Calculated properties

MS2 gives 3R-copper gallium oxide an enthalpy of formation of -1.33 eV per atom.
GGA-PBE gives L12 HfRh3 a magnetic moment of 0.00 Bohr magnetons per atom.
r2SCAN0 gives tetragonal cesium superoxide a calculated E_gap of 3.42 eV.
r2SCAN+D4 gives spinel mercury chromium sulfide an a-axis length of 10.254 Å. As measured, it has a = 10.206 Å (spinel).
GGA-PBEsol predicts that huanzalaite (magnesium tungsten oxide) has a volume of 10.9 Å3/atom. Measurements on it find a volume of 11.00 Å³/atom (diffraction).
r2SCANh predicts that CeCo3B2 [P6/mmm, no. 191] has an a-axis length of 5.153 Å and a c-axis length of 2.896 Å. When CeCo3B2 (P6/mmm) is measured, a = 5.057 Å (298 K).
PBE+D3 gives orthorhombic barium bromide an a-axis length of 8.218 Å, a length of lattice vector b of 4.954 Å and a c-axis length of 9.913 Å. Measurements on BaBr2 (Pnma) find a = 8.276, b = 4.956, c = 9.919 Å (quoted from Brackett et al., on the paper's own axes).
revTPSS gives cesium silver indium chloride double perovskite [Fm-3m, no. 225] a volume of 29.3 Å3/atom. Measurements on it find a volume of 28.68 Å³/atom (213 K, diffraction).
r2SCAN0 predicts that strontium nitrate (Sr(NO3)2) [Pa-3, no. 205] has an elastic stiffness constant C33 of 48.1 GPa, an elastic stiffness constant C44 of 19.0 GPa and an elastic stiffness constant C66 of 19.0 GPa. In experiments on Sr(NO3)2 (Pa-3), the C44 is 15.84 GPa (298 K).
RPBE predicts that monoclinic nickel(II) tungstate has a static relative permittivity of 21.2. Measurements on NiWO4 (P2/c) find a static permittivity of 19.7 (298 K, eps33, at 5-500 kHz).
r2SCAN+D3 gives EuCd2P2 [P-3m1, no. 164] an enthalpy of formation of -0.77 eV per atom.
r2SCANh gives spinel Sn3N4 [Fd-3m] an a-axis length of 9.001 Å. As measured, it has a = 9.037 Å (γ, spinel).
HSE predicts that antifluorite magnesium plumbide has a calculated E_gap of 0.17 eV.
vdW-DF-cx gives C14 Laves phase TiCr2 a Ti spin moment of 0.00 μB and a Cr spin moment of 0.00 μB.
B3LYP gives LiCa3OsO6 [R-3c] an enthalpy of formation of -2.53 eV per atom.
optB88-vdW predicts that orthorhombic osmium diboride [Pmmn, no. 59] has an enthalpy of formation of -0.17 eV per atom.
r2SCANh predicts that tetragonal zircon BVO [I41/amd, no. 141] has an elastic stiffness constant C33 of 298 GPa, an elastic stiffness constant C44 of 39.4 GPa and an elastic stiffness constant C66 of 9.8 GPa.
HSE06, corrected for spin-orbit coupling predicts that A15 V3Ir [Pm-3n] has an enthalpy of formation of -0.63 eV per atom.
GGA-PBE predicts that Sr2Si5N8 [Pmn21] has a volume of 12.4 Å3/atom.
rev-vdW-DF2 gives dilithium molybdate (Li2MoO4) [R-3, no. 148] a v_L of 4.74 km s⁻¹, a transverse sound velocity v_t of 2.38 km s⁻¹ and a Debye temp. of 329 K.
HSEsol gives Ba2CuTeO6 [C2/m, no. 12] a calculated E_gap of 3.43 eV.
vdW-DF3-opt2 predicts that SnP2S6 [R3, no. 146] has an enthalpy of formation of -0.30 eV per atom.
HSE gives barium sulfate (BaSO4) [Pnma, no. 62] a high-frequency dielectric constant of 2.62.
r2SCANh gives orthorhombic ruthenium sesquisilicide a calculated E_g (direct) of 1.10 eV. When it is measured, the band gap is 1.04 eV (orthorhombic, single crystal, from electrical measurements).